Computed values

We ran RS-DDH+SOC on ordered In0.5Ga0.5At3 (C2) and found that its calculated band gap is 0.8 eV. When gallium phosphide (I4mm) is calculated with DFT (r2SCAN), the volume per atom is 18 Å³ per atom. Experimentally, GaP (F-43m) has a volume of 20.24 Å³/atom (diffraction). We ran GW (G0W0@r2SCAN) on SnGeO4 (I-4m2) (-0.8% biaxial strain in the (001) plane) and found that its calculated band gap is 3.6 eV. We ran hybrid DFT (HSE06) on Ga3Co3Mn3Nb2Ta (Imm2) and found that its energy relative to the composition-weighted average of TaMnCoGa and NbMnCoGa in their F-43m forms is -0.096 meV per atom. We ran DFT (PBEsol) on MnCa2O3 (P-3m1) and found that its magnetic moment is 0.8 μB per atom. When YNiSe (Amm2) is calculated with r2SCAN+rVV10, the DOS within ~0.4 eV of E_F is 0.463 states/eV per atom. We ran hybrid DFT (HSE06) on ordered Zr0.5Ti0.5NbN (Pm) and found that its calculated band gap is 0.0 eV. We ran PET-MAD-S 1.6 (machine-learned potential) on BaGeP (P-6m2) and found that its volume per atom is 27 Å³ per atom. We ran DFT (LDA) on Cu2Pt3Ca (P6/mmm) (on the lattice of BaPt3Cu2) (remark: doubtful) and found that its DOS within ~0.2 eV of E_F is 0.575 states/eV per atom. We ran DFT (PBEsol) on NiPdGe (P4/nmm) (-1% uniaxial strain along [001]) and found that its DOS within ~0.2 eV of E_F is 0.163 states/eV per atom, its polarization-averaged intraband plasma energy is 3.426 eV, its Drude plasma frequency for light polarized in the basal plane is 3.473 eV, its ħω_p,c is 3.331 eV, its ⟨ρλ⟩ (orientational average) is 26.58 10⁻¹⁶ Ω m² and its ρλ perpendicular to the c-axis is 25.30 10⁻¹⁶ Ω m². We ran DFT (PBEsol) on VAu3S3Se (R3m) (remark: without LO-TO splitting) and found that its highest optical phonon frequency at Γ is 367 cm⁻¹. When GaMoHf (P4/nmm) is calculated with hybrid DFT (HSE06), the volume per atom is 17 Å³ per atom. We ran DFT (LDA) on PbCaSr2Te4 (P2/m) (+1.5% uniaxial strain along [001], other dimensions held) and found that its ΔE vs. the undeformed cell is 1.732 meV per atom and its σ (uniaxial, tension positive) is 1.090 GPa. When copper metasilicate (Pmma) (-3% uniaxial strain along [010]) is calculated with rVV10 (remark: not the ground state; without LO-TO splitting), the highest optical phonon frequency at Γ is 1022 cm⁻¹. We ran MACE-MPA-0+D3(BJ) (machine-learned potential) on stannite-type copper zinc germanium sulfide (+1.6% uniaxial strain along [001]) and found that its volume per atom is 18 Å³ per atom. When ZnHf2N (P63/mmc) is calculated with hybrid DFT (HSE06) (remark: without LO-TO splitting), the highest optical phonon frequency at Γ is 557 cm⁻¹. We ran DFT (PBEsol) on AgPdSc2 (P4/mmm) and found that its DOS within ~0.2 eV of E_F is 0.848 states/eV per atom, its Fermi-surface average of v_F is 4.516 10⁵ m/s, its modulus of rigidity (Hill average) is 32.10 GPa, its isotropic Young's modulus in the Voigt–Reuss–Hill (VRH) scheme is 87.42 GPa, its C11 is 133.3 GPa and its C12 is 91.64 GPa. We ran DFT (r2SCAN) on Sr2Al3GaS4Se4 (Pm) and found that its average distance from Ga to its 4 nearest neighbors is 2.355 Å and its average distance from Al to its 4 nearest neighbors is 2.334 Å. We ran r2SCAN+D3(BJ) on zinc-blende ZnO (+3.38% shear strain between [001] and [110]) and found that its calculated minimum direct band gap is 1.100 eV. In the lab, unstrained ZnO (zinc blende, F-43m) shows a band gap of 3.27 eV. We ran DFT (LDA) on Ta2AsPO10 (P-4m2) and found that its electron band mass is 0.76 m_0. We ran DFT (r2SCAN) on Al2GaAs2Sb (I-4m2) (+0.75% uniaxial strain along [100]) and found that its volume per atom is 25 Å³ per atom. We ran hybrid DFT (HSE06) on TiTaMnNi (F-43m) (remark: doubtful: a missing or small moment may come from starting with too little spin, or none) and found that its C44 is 83.42 GPa. We ran DFT (r2SCAN) on CaPtCN (P4/nmm) and found that its DOS within ~0.2 eV of E_F is 0.197 states/eV per atom. We ran TM on ordered SnS0.4Se0.4Te0.2 (R3m) (remark: doubtful: the gap is so narrow that the bands may be inverted) and found that its hole effective mass (harmonic mean over directions) is 0.145 m_0.